Calculations on NaCu2SbS4 [I-4] with HSE06+D3 yield a net magnetic moment μ of 0.00 μB per atom. With hybrid DFT (HSE06), we obtain for K6Ta4O13 [P4/mmm] a ΔH_f of -2.51 eV per atom. With r²SCAN+rVV10, we obtain for NaGaTe2 [I4/mcm] an elongation of the equilibrium crystal shape of 1.9, a flatness of the equilibrium crystal habit of 1, a percentage area of the main crystallographic form in the equilibrium habit of 45 %, a weighted surface energy γ̄ (Wulff shape) of 0.34 J/m^2, a formation energy ΔE_f for a 5 nm crystallite of -0.626 eV per atom and an equilibrium crystal shape (ECS) sphericity Ψ of 0.90. With DFT (r2SCAN), we obtain for Pd8InB [P3m1, no. 156] a bulk modulus B_0 of 171 GPa. Calculations on TaCoNi2 [Cmcm, no. 63] with DFT (r2SCAN) yield a bulk modulus B_0 of 224 GPa. Calculations on SiO2 [C2, no. 5] with hybrid DFT (HSE06) yield a calculated direct gap E_g^dir of 7.69 eV. As measured, SiO2 (P42/mnm) has an optical gap of 8.75 eV (single crystal, 290 K, optical absorption threshold). Calculations on Rb2Ni9In2Sn5 [P-3m1] with r²SCAN+rVV10 yield an atomic volume of 19.2 Å^3/atom. Calculations on BaMgH3F [Pnma, no. 62] with r²SCAN0 yield a ΔH_f of -1.31 eV per atom. With hybrid DFT (HSE06), we obtain for DyGaO3 [Fddd, no. 70] (remark: 4f levels left out) a calculated band gap of 4.79 eV. With DFT (r2SCAN), we obtain for the (101) face of SrLa2Y2Al2SiO12 [I4_1/acd, no. 142] a surface energy σ of 1.58 J/m^2. Calculations on Zr5Sn4N3 [P-3m1, no. 164] with DFT (r2SCAN) yield a net magnetic moment μ of 0.00 μB per atom. With DFT (r2SCAN), we obtain for the (100) face of NaPt2Au3O6 [C2/m, no. 12] a surface energy σ of 1.01 J/m^2. Calculations on the (100) face of Hg2CuTi-type Mn2NiAl with DFT (r2SCAN) yield a surface energy σ of 1.92 J/m^2. Calculations on wurtzite BP [P6_3mc, no. 186] with the study of doping limits (r²SCAN, against HSE06's band edges) yield a p-type pinning energy relative to the VBM of -1.19 eV and an n-type doping limit (E_CBM − E_F) of -0.83 eV. With DFT (r2SCAN), we obtain for the (31-1) surface of TlBa2SbO6 [C2/m] (on: anion) a H adsorption energy at an anion site of -1.59 eV. With DFT (r2SCAN), we obtain for Pd7GaAs2 [I4/mmm, no. 139] a ΔH_f of -0.44 eV per atom. Calculations on Hf8Cu5Pb2 [P4/mmm] with DFT (r2SCAN) yield an atomic volume of 19.6 Å^3/atom. With hybrid DFT (HSE06), we obtain for K3SiF7 [P4/mbm] a calculated direct gap E_g^dir of 8.43 eV. Calculations on La3Y8Cr4ThN20 [P422] with DFT (r2SCAN) yield a net magnetic moment μ of 0.03 μB per atom. With DFT (r2SCAN), we obtain for BaCu2GeS4 [P3_121, no. 152] a shear modulus of elasticity of 34 GPa and a modulus of elasticity in tension of 86 GPa. Calculations on the (201) face of CeZr2N4 [Pnma, no. 62] with DFT (r2SCAN) yield a surface energy σ of 1.50 J/m^2. Calculations on GaVI2Br [Pnma, no. 62] with r²SCAN+rVV10 yield an electron density-of-states effective mass of 1.64 m₀, a density of states effective mass of holes m_dh of 3.28 m₀, a smallest vertical gap to the next band up among states near the conduction band edge of 0.00 eV, a smallest principal value of the conduction-band effective mass tensor of 0.50 m₀, a maximum directional electron effective mass of 7.68 m₀ and an energy of the lowest opposite-spin conduction state above the conduction band minimum of 0.00 eV. With r²SCAN+U, we obtain for Rb2CoTe3O12 [P4_332, no. 212] an atomic volume of 13.8 Å^3/atom. With DFT (r2SCAN), we obtain for Tl3Zr6N4 [Cmcm] (no spin) a D_calc of 9.40 g/cm³, a cohesive energy of 5.79 eV per atom and a DOS at the Fermi level of 0.582 per eV per atom.